According to HSE06, the (112̄0) face of InAl₂PSb₂ in P3m1 (10.7 Å film) has an electron affinity χ of 4.04 eV. At the PBEsol level, Cu₂SnTe₃ in Cc shows an E_f of -0.10 eV atom⁻¹. When Cu2SnTe3 (phase not stated) is measured, the formation enthalpy is -118.7 kJ/mol (298 K, EMF). At the HSE06 level, the (100) face of Cs₂AsF₅ in I4mm (16.5 Å film) shows a calculated direct band gap of 5.923 eV. According to r²SCAN, substitutional boron on the nitrogen site (BN) (site 3 of 6) in Zr₂TiNb₃N₆ in P3m1 (1 in 24) has an energy of substitution of 2.69 eV. According to r²SCAN, the (100) face of ScZr₂Co in Pnma (6.2 Å film) has a workfunction of 3.50 eV. According to optB88-vdW, substitutional lead on the bismuth site (PbBi) in Ca₂BiAs in P4/mmm (1 in 8) has an energy of substitution of 0.39 eV. At the r²SCAN level, the (112̄0) face of CoPtNi₂Si₅ in P3m1 (5.6 Å film) shows a workfunction of 4.78 eV. At the PET-OMAD-S (machine-learned potential) level, neutral antisite zirconium on the titanium sublattice (ZrTi) (site 1 of 2) in Zr₄Ti₃N₇ in P1̄ (28-atom cell, from the pure elements) shows a formation enthalpy of -0.02 eV. According to r2SCAN+D3(BJ), a sheet of CuC4NH3I in P-1 (1 layer) has a calculated direct band gap of 0.787 eV. Measurements on bulk CuC4NH3I (P-1) find a band gap of 2.28 eV (powder, diffuse reflectance). At the r²SCAN level, a neutral missing selenium atom (VSe) (next to 3 Cu and 1 In) in Cu₂InSe₂S in Cc (36-atom cell) shows a density of states within about 0.4 eV of the Fermi energy of 0.418 states/eV per atom. At the PBEsol level, ordered Nb₃Mo₀.₇₅W₀.₂₅ in I4/mmm shows an atomic volume of 16.8 Å³ per atom. According to LDA, WAl₃ in Pmm2 has a density of states within about 0.4 eV of the Fermi energy of 0.344 states/eV per atom.